Calculated properties

Experiment gives Sr2PbO4 (Pbam) an optical gap of 1.75 eV (roughly, at room temperature, by diffuse reflectance, on a powder). Sr2PbO4 (I4/mmm) was studied in HSE06 hybrid DFT, where its calculated minimum vertical band gap equals 3.170 eV.
GaInSSe (P3m1) was studied in HSE06+D3(BJ), where its calculated minimum vertical band gap equals 1.403 eV.
RbSr2O6At (R-3) was studied in HISS+SOC, where its calculated minimum vertical band gap equals 4.497 eV and its harmonic average of the effective mass of holes over crystal directions equals 2.574 m0.
Sn2GeSiO8 (Imm2) was studied in HSE06 hybrid DFT, where its calculated minimum vertical band gap equals 3.569 eV and its harmonic average of the effective mass of holes over crystal directions equals 1.379 m0.
Within rVV10, CaOBr (C2/m) is found to have a calculated minimum vertical band gap of 2.558 eV.
Within HSE06 hybrid DFT, Al6PAs5 (P-4m2) is found to have a calculated minimum vertical band gap of 2.122 eV.
MgSn3O4 (Amm2) was studied in DD-RSH-CAM, where its calculated minimum vertical band gap equals 3.390 eV.
Experimentally, unstrained ZnSe0.5Te0.5 (alloy, F-43m) has a band gap of 2.12 eV. Zn2SeTe (R3m) (+3% biaxial strain in the (0001) plane, other dimensions held) was studied in r2SCAN meta-GGA, where its calculated minimum vertical band gap equals 0.960 eV.
Within evGW@r²SCAN, Bi4Cu2Mg2Ba3 (P-3m1) is found to have a calculated minimum vertical band gap of 0.353 eV.
Within DFT-LDA, NaH (sodium hydride) (P6_3/mmc) is found to have a calculated minimum vertical band gap of 2.398 eV.
alpha-NaFeO2-type HfSrN2 (-1% biaxial strain in the (0001) plane) was studied in r2SCAN meta-GGA, where its calculated minimum vertical band gap equals 1.210 eV.
Within r2SCAN meta-GGA, PbSe2 (lead diselenide) (I4/mcm) (-0.75% uniaxial strain along [100]) (remark: doubtful: the gap is so narrow that the bands may be crossed or inverted) is found to have a calculated minimum vertical band gap of 0.500 eV.